| compound | symmetry | system | theory | remark | result | measured |
|---|---|---|---|---|---|---|
| Ge$_{2}$SiSn$_{3}$ | Imm2, #44 | -1% (001) biaxial strain | PBE | doubtful | electronic density of states near the Fermi level (within about 0.2 eV) 0.103 states/eV per atom | - |
| B$_{4}$Co$_{2}$NiPt | Pm, #6 | - | r2SCAN | doubtful: it includes the strain energy of another functional's geometry | enthalpy of formation -0.15 eV atom⁻¹ | - |
| galena (PbS) | Fm$\bar{3}$m, #225 | ε_[001] = +1.6%, uniaxial | PET-MAD-S 1.6 (machine-learned potential) | - | mean atomic volume 27.1 Å^3/atom | unstrained PbS (Fm-3m): volume 25.86 Å³/atom (120 K, diffraction) |
| AlPd$_{3}$ | Pm$\bar{3}$m, #221 | - | LAK | - | electronic density of states near the Fermi level (within about 0.2 eV) 0.704 states/eV per atom; mean magnitude of the group velocity on the Fermi surface 3.811 10⁵ m/s | - |
| In$_{6}$Se$_{7}$ | P2$_{1}$/m, #11 | ε_[100] = +2%, uniaxial | PBE | - | elastic strain energy 1.500 meV per atom; σ$_{uniaxial}$ (tensile > 0) 0.922 GPa | - |
| ordered Ga$_{0.5}$In$_{0.5}$N | R$\bar{3}$m, #166 | - | RPBE | - | mean atomic volume 11.6 Å^3/atom | - |
| CrN | I4/mmm | at 10 GPa | PBE | doubtful | electronic density of states near the Fermi level (within about 0.4 eV) 0.566 states/eV per atom | - |
| Ni | Fm$\bar{3}$m, #225 | ISPIN = 1 | PBEsol | doubtful | electronic density of states near the Fermi level (within about 0.4 eV) 2.115 states/eV per atom | - |
| O$_{6}$Si$_{2}$Sn | C2, #5 | - | rev-vdW-DF2 | - | average electron effective mass 0.55 mₑ | - |
| Mo$_{2}$NbO$_{10}$V | P4mm, #99 | - | CHGNet 0.3.0 (machine-learned potential) | doubtful: it relaxed to a cell whose proportions differ from the given one's by over 8% | shear modulus (VRH average) 19.62 GPa; E$_{Hill}$ 53.01 GPa; elastic tensor component C$_{11}$ 118.0 GPa; elastic tensor component C$_{12}$ 51.05 GPa; elastic tensor component C$_{13}$ 46.92 GPa; elastic tensor component C$_{33}$ 55.22 GPa | - |
| MoN$_{3}$NbZr | P2$_{1}$/m, #11 | ε_[001] = -1%, uniaxial | MACE-MPA-0 (machine-learned potential) | doubtful: it relaxed to a cell whose proportions differ from the given one's by over 8% | mean atomic volume 11.1 Å^3/atom | - |
| As2S3 | - | sheet | PBEsol | - | IP 5.68 eV | - |